Calculated properties

crystal, space group, case, functional, remark, result, experiment
monoclinic FeIn3Li4O8, C2/m, -, r²SCAN, -, highest spin magnetic moment among all atomic sites 4.130 μB, -
monoclinic iron oxychloride, P2/c, +1% uniaxial strain along [100], PBE+U, -, highest spin magnetic moment among all atomic sites 3.762 μB, -
LiCrTiO4, Imma, "+2.4% biaxial strain in the (010) plane, other dimensions held", GGA-PBEsol, -, highest spin magnetic moment among all atomic sites 2.627 μB; ΔE vs. the undeformed cell 9.595 meV per atom; mean in-plane normal stress in the tension-positive convention 6.631 GPa, -
L10 NiPt, P4/mmm, -, GGA-PBE, doubtful, highest spin magnetic moment among all atomic sites 0.738 μB; relative energy E_rel vs. the CuPt-type polymorph -40.27 meV per atom, "Ni0.5Pt0.5 (alloy, Fm-3m): ordered moment = 0.28 μB (for Ni, magnetic diffuse neutron scattering)"
monoclinic Ag3F12Fe4Rb, Pm, -, r²SCAN, -, highest spin magnetic moment among all atomic sites 3.690 μB, -
ClINi, -, "isolated sheet, -0.5% biaxial strain in its plane", GGA-PBEsol, -, highest spin magnetic moment among all atomic sites 1.313 μB; ΔE vs. the undeformed cell 0.471 meV per atom; avg. in-plane σ2D (tension > 0) -0.298 N/m, -
rhombohedral europium monoxide, R3m, -, HSE06, not the ground state, highest spin magnetic moment among all atomic sites 6.622 μB, "EuO (rock salt, Fm-3m): ordered moment = 6.9 μB (for Eu)"
orthorhombic Ba4Co2Li3P6, Cmcm, -, GGA-PBE, -, highest spin magnetic moment among all atomic sites 1.800 μB, -
Cr20Mn3P6, Fm-3m, -, GGA-PBE, -, highest spin magnetic moment among all atomic sites 3.310 μB, -
rhombohedral AgC2FeO6, R-3, -, PBE0, not the ground state, highest spin magnetic moment among all atomic sites 4.123 μB, -
CaLa2FeO6, R-3, -, PBE+U, -, highest spin magnetic moment among all atomic sites 3.730 μB, -
GeV2O4, I212121, -, r²SCAN, -, highest spin magnetic moment among all atomic sites 2.560 μB, -